[r2SCAN+rVV10] NiSnO3 [R-3]: energy of formation = -1.59 eV/atom
[r2SCAN+rVV10] CdCsNaO2 [C2/m, #12]: volume = 18.5 Å³/atom
[r2SCAN0] AlGeTe [R-3m, #166]: calculated band gap = 1.93 eV
[r2SCAN+SOC] Ge2Mn2Y [I4/mmm, #139]: density of states within about 0.2 eV of the Fermi level = 0.523 states/eV per atom, largest spin moment on one atom = 3.742 μB, largest orbital moment on one atom, in size = 0.008 μB; vs measured: ordered moment 2.23 μB (for Mn, 2 K, neutron powder diffraction)
[r2SCAN meta-GGA] AsLa2P4Sc3 [Imm2, #44]: lattice constant a = 3.999 Å, lattice constant b = 5.736 Å, lattice constant c = 20.00 Å, density = 4.427 g/cm³, mean distance to the nearest neighbour = 2.780 Å, shortest distance from As to its first shell of neighbours = 2.719 Å
[DFT (PBEsol)] MgO4Se [I-4, #82]: shear modulus (Hill average) = 6.37 GPa, Young's modulus (Hill average) = 16.33 GPa, elastic constant C11 = 27.11 GPa, elastic constant C12 = 0.02 GPa, elastic constant C13 = 10.38 GPa
[DFT (PBEsol)] In4SbP3 [Cm] (remark: without LO-TO splitting): top optical phonon = 308 cm-1
[MACE-MPA-0 (machine-learned potential)] Ba2LaNbO6 [R-3], -1.6% biaxial strain in the (0001) plane: volume = 16.5 Å³/atom; vs measured: unstrained Ba2LaNbO6 (C2/m): volume 15.61 Å³/atom (300 K, diffraction)
[DFT (PBEsol)] Ba3SSe3Sr3Te2 [Cm, #8]: static permittivity = 13.3
[r2SCAN meta-GGA] Sn4SSe3 [Pmmm]: volume = 26.5 Å³/atom
[DFT (PBEsol)] Ni4RhTa [F-43m, #216]: lowest optical phonon at the zone centre (negative if imaginary) = 113.7 cm⁻¹
[DFT (PBEsol)] ZrMo2O8 [C2/c], -1.5% uniaxial strain along [001]: static permittivity = 13.4